1. cubic Li3Zn [Fm-3m]: r2SCAN, from the optical spectrum Drude plasma frequency 6.97 eV
2. tetragonal CsP2Re2 [I4/mmm]: r2SCAN+rVV10 solar-weighted absorptance of a planar surface 58 %, plasmonic quality factor −ε1/ε2 at 633 nm 0.00, spectral reflectance at 633 nm 38 %
3. tetragonal CdHgLi2Sb2 [P-4m2]: r2SCANh cell volume per atom 25 Å^3/atom
4. trigonal AlO6Sn2Ta [P-31c]: HSE calculated energy gap 3.5 eV
5. CaGa2As2 [R-3m]: r2SCAN+rVV10 ρ_calc 4.83 g cm⁻³, ΔE vs. competing phases -22 meV atom⁻¹, cohesive energy 3.65 eV atom⁻¹; vs experiment: CaGa2As2 (trigonal): density = 4.793 g/cm³ (200 K, calculated from X-ray cell)
6. hexagonal Li2Rh [P6/mmm]: GGA-PBE cell volume per atom 13 Å^3/atom
7. NaYF4 [P3]: r2SCAN+rVV10 static dielectric constant κ 8
8. monoclinic C2K2N7Na3 [C2/m]: r²SCAN magnetic moment per atom 0.0 μ_B/atom
9. CaAl2S4 [I-4]: HSE calculated direct gap Eg^dir 5.11 eV; vs experiment: CaAl2S4 (Fddd): optical gap = 4.83 eV (at 13 K, by optical absorption, on a single crystal)
10. triclinic O7SSi4 [P1]: r2SCAN+rVV10 ρ_calc 2.36 g cm⁻³, cohesive energy 6.24 eV atom⁻¹
11. tetragonal LiPt2Zr [P4/mmm]: r²SCAN solar-weighted absorptance of a planar surface 45 %, plasmonic quality factor −ε1/ε2 at 350 nm 0.01, spectral reflectance at 350 nm 46 %, visible light transmission (VLT) at 10 nm film thickness 23 %, 350 nm reflectivity contrast between light polarizations 5 points, middle principal plasma frequency normalised by the highest 1
12. tetragonal In4Rb [I4/mmm]: r2SCAN+rVV10 cell volume per atom 30 Å^3/atom
13. LiPd2Ag2 [R-3m], compare: mixture: LDA against the same mixture LDA decomposition energy (compound minus competing-phase mixture) 38 meV atom⁻¹
14. orthorhombic Cl6NSc4 [Pbam]: r2SCAN+rVV10, from the optical spectrum Drude plasma frequency 1.76 eV
15. monoclinic O13Si7 [P21]: r²SCAN ΔEf -2.9 eV atom⁻¹
16. VCoP2 [P63/mmc]: r²SCAN ρ_calc 5.67 g cm⁻³, cohesive energy 4.69 eV atom⁻¹, density of states at the Fermi level 0.56 per eV per atom
17. tetragonal AuLi2Pt [P4/mmm]: GGA-PBEsol ρ_calc 12.19 g cm⁻³, density of states at the Fermi level 0.29 per eV per atom
18. nitrate of potash-III: r²SCAN (remark: without LO-TO splitting) top zone-centre optical mode 1373 cm-1
19. orthorhombic As4Na7Ta [Pmn21]: r²SCAN electronic part of the relative permittivity (εel) 6.60
20. ThBi [Pm-3m]: GGA-PBEsol magnetic moment per atom 0.0 μ_B/atom
21. hexagonal trilithium phosphide [P63/mmc]: HSE calculated direct gap Eg^dir 2.82 eV
22. Ca2ZnP2 [Cmc21]: r²SCAN static dielectric constant κ 16
23. orthorhombic IPTh [Pmmn]: r2SCAN+D4 (remark: or more) maximum directional electron effective mass 50 m_0
24. corundum-type Mg4O9Ta2, gap: G0W0: the Bethe-Salpeter equation (on r2SCAN's bands) lowest singlet exciton binding energy from the Bethe–Salpeter equation 1.221 eV, offset above S1 of the lowest singlet exciton that is not optically dark 24 meV, singlet–triplet energy gap ΔEST 149.6 meV
25. orthorhombic Ge7LaRh2 [Cmmm]: r²SCAN magnetic moment per atom 0.0 μ_B/atom
26. rhombohedral B3K6N9O6 [R32]: r²SCAN maximum zone-center phonon frequency without the nonanalytic correction 2159 cm-1
27. hexagonal HfZr5 [P-62m]: a learned potential, Reuss's bound at 300 K, on a structure that the potential relaxed and DFT didn't MLIP-predicted bulk modulus (Reuss average) at 300 K 98.6 GPa
28. inverse perovskite AlNNd3: r2SCAN+rVV10 (remark: 4f moments left out) magnetic moment per atom 0.0 μ_B/atom
29. langasite-type barium tantalum gallium silicate: r²SCAN electronic part of the relative permittivity (εel) 3.31, lowest Γ-point optical vibrational wavenumber 81 cm-1, highest zone-centre vibrational frequency including the LO shift 1028 cm-1, average polar-mode frequency ⟨ω⟩ 147 cm-1
30. tetragonal Au3Pd [I4/mmm]: r²SCAN ρ_calc 17.21 g cm⁻³, ΔE vs. competing phases -2 meV atom⁻¹, cohesive energy 3.68 eV atom⁻¹, density of states at the Fermi level 0.30 per eV per atom
31. tetragonal Cs2F5Lu [I-4m2]: HSE calculated direct gap Eg^dir 6.75 eV
32. cubic NSc3Tl [Pm-3m]: r²SCAN magnetic moment per atom 0.0 μ_B/atom